formula  symmetry  theory  remark  highest-frequency Γ mode without LO–TO splitting [1/cm]  experimental value
Mg₂Sr₂As₃  C2/m  r2SCAN+rVV10  without LO-TO splitting  324  -
MoNb₂O₆  P2/c  r2SCAN+U  without LO-TO splitting  725  -
Zn₅Y  P6/mmm  DFT-r2SCAN  without LO-TO splitting  248  -
Y2CrSbO7  Imma  r2SCAN+U  without LO-TO splitting  795  -
CdCuAgGeSe₄  I-4  r2SCAN+rVV10  without LO-TO splitting  266  -
TiCrZnS₄  Imma  r2SCAN+U  without LO-TO splitting  390  -
Ba₂CuO₆H₆  P2₁/c  DFT-r2SCAN  without LO-TO splitting  3709  -
SrSc2F8  C2/m  DFT-r2SCAN  without LO-TO splitting  494  -
SnHfSi₂O₇  C2  DFT-r2SCAN  without LO-TO splitting  1022  -
MoK₂S₄  Pnma  r2SCAN+rVV10  without LO-TO splitting  515  -
VNa₃O₃S  R3c  DFT-r2SCAN  without LO-TO splitting  885  -
BiO₂  C2/c  DFT-r2SCAN  without LO-TO splitting  656  -
Y₃Sb₅O₁₂  I-43m  DFT-r2SCAN  without LO-TO splitting  685  -
CoCs₂Se₂  Ibam  r2SCAN+rVV10  without LO-TO splitting  232  -
In3VO7  Cmcm  DFT-r2SCAN  has imaginary modes; without LO-TO splitting  1025  -
ScAg₂YO₄  P-3m1  DFT-r2SCAN  without LO-TO splitting  660  -
Rb₂O₂H₂SeCl₄  Cmc2₁  DFT-r2SCAN  without LO-TO splitting  3803  -
V₂MgSe₄  C2/m  DFT-r2SCAN  without LO-TO splitting  320  -
MoWSr₂O₆  P2₁/c  r2SCAN+U  without LO-TO splitting  813  -
LuNaCl₄  Pbcn  r2SCAN+rVV10  without LO-TO splitting  301  -
Cr₂Sr₅N₆  C2/c  DFT-r2SCAN  without LO-TO splitting  739  -
PtLa₂SrO₅  P4/mbm  DFT-r2SCAN  has imaginary modes; without LO-TO splitting  714  -
AlBa₂SbSe₅  Cmc2₁  r2SCAN+rVV10  without LO-TO splitting  392  -
RhTbO₃  Pnma  DFT-r2SCAN  without LO-TO splitting  623  -
MoBa₃O₆  R-3  DFT-r2SCAN  without LO-TO splitting  732  -
SnSiO₃  P2/c  DFT-r2SCAN  without LO-TO splitting  1149  -
Ag2PdF8  C2/m  DFT-r2SCAN  has imaginary modes; without LO-TO splitting  566  -
chlorargyrite (AgCl)  -  DFT-r2SCAN  without LO-TO splitting  115  highest zone-centre phonon 105 cm⁻¹ (290 K, far-infrared reflection)
InScMn₂O₆  R3  r2SCAN+U  without LO-TO splitting  603  -
GaCsH₄  Pnma  DFT-r2SCAN  without LO-TO splitting  1850  -
Ba₄TeSeS₂  P2/m  r2SCAN+rVV10  without LO-TO splitting  195  -
Sn₂CaS₃  I4/mmm  DFT-r2SCAN  has imaginary modes; without LO-TO splitting  222  -